Computed values

Task: estimate the PET-OMat-S (machine-learned potential) result for chalcopyrite CuGaS2 (space group I-42d).
Answer: average lattice thermal conductivity at 300 K 8.567 W/mK, κL (⊥ c, 300 K) 8.393 W/mK, lattice thermal conductivity in the c direction at 300 K 8.914 W/mK and isotropic average of the lattice thermal conductivity tensor at 300 K in the absence of isotopic disorder 8.618 W/mK
Measurements on it find a thermal conductivity of 9.3 W/(m K) (295 K).

Task: estimate the GGA-PBEsol result for Ag2 Cs1 K1 O4 (space group C2) (-3% biaxial strain in the (001) plane, other dimensions held) (remark: without LO-TO splitting).
Answer: top zone-centre optical mode 595 1/cm